DFT results

When FeSb (iron monoantimonide) (Cmcm, #63) is calculated with DFT (r2SCAN), the mass density is 7.99 g/cm^3, the decomposition energy ΔEd (compound minus competing phases) is 90 meV per atom, the cohesive energy is 3.52 eV per atom and the density of states at the Fermi energy is 0.51 per eV per atom. As measured, FeSb (hexagonal, P63/mmc) has a density of 8.05 g/cm³ (X-ray diffraction).

When sodium-doped SnSe with a dopant concentration of 10^19.48 cm⁻³, grown at 200 °C and anion share 1 is calculated with VASP (PBEsol) (remark: an upper limit), the log10 of the compensating charge concentration in cm⁻³ is 12.

When Tb2NiN (P63/mmc) is calculated with DFT-PBEsol, the volume per atom is 17.3 A^3/atom.

When La2GdAcO6 (Pm, #6) is calculated with DFT (r2SCAN), the volume per atom is 16.4 A^3/atom.

We ran DFT (r2SCAN) on Br/Ge1Si4/H under 2.6% compressive strain at an electron density of 1.2×10¹³ cm⁻² and found that its Stark shift of Eg is 163 meV and its capacitance-equivalent thickness t_CET is 1.52 nm.

We ran DFT-PBE on the (10-10) surface of CsPt (P63/mmc) and found that its surface energy σ is 0.19 J/m2.

We ran r2SCAN+rVV10 on BaLaI5 (P2_1/m, #11) and found that its E_f is -1.85 eV per atom.

When pyrite-type nickel disulphide (Pa-3, #205) (non-spin-polarized) is calculated with r2SCAN+rVV10, the volume per atom is 14.4 A^3/atom. As measured, NiS2 (Pa-3) has a volume of 15.24 Å³/atom (135 K, diffraction).

We ran r2SCAN-D4 on [Ni(ZrF6)(pyrazine)2]_n (ε = +2%) and found that its Eb(Xe) is 33.2 kJ mol⁻¹.

When ThNi (Cmcm, #63) is calculated with DFT-PBE, the volume per atom is 21.7 A^3/atom. In the lab, ThNi (Pnma) shows a volume of 21.84 Å³/atom (diffraction).

When SnO2 doped with gallium (10^16.65 atoms/cm³) and bismuth (10^16 atoms/cm³) and grown in 10^0 bar of hydrogen at 1300 °C and anion share 1 is calculated with our DFT code (r2SCAN) (remark: hydrogen from H2 or its compound with the anion, whichever gives it the lower chemical potential), the Fermi level at 300 K is 0.197 eV, the acceptor ionisation energy is 0.147 eV, the log10 of the compensating charge concentration in cm⁻³ is 16.02, the common logarithm of the solubility per cubic centimeter is 19.72 and the supersaturation Δμ is -1.29 eV.

We ran DFT (r2SCAN) on delafossite-type copper tantalum nitride and found that its magnetic moment per atom is 0.00 Bohr magnetons per atom.

When complex of a 4-fold coordinated vacancy with neighboring Sn and Al atoms in Y2O3 for Δμ(O) = −4 eV is calculated with VASP (PBEsol, Makov-Payne), the trap depth Et for the first electron is 2.52 eV and the vertical trap depth of the first electron is 3.83 eV.

When HoNi4Sb2 (P4_2/mnm, #136) is calculated with DFT (r2SCAN) (remark: 4f levels left out), the computed bandgap energy is 0.00 eV.

We ran DFT (r2SCAN) on PrMg2 (I4/mmm, #139) (remark: 4f moments left out) and found that its magnetic moment per atom is 0.00 Bohr magnetons per atom.

We ran r2SCAN+rVV10 on AcSnI (C2/m) and found that its volume per atom is 39.7 A^3/atom.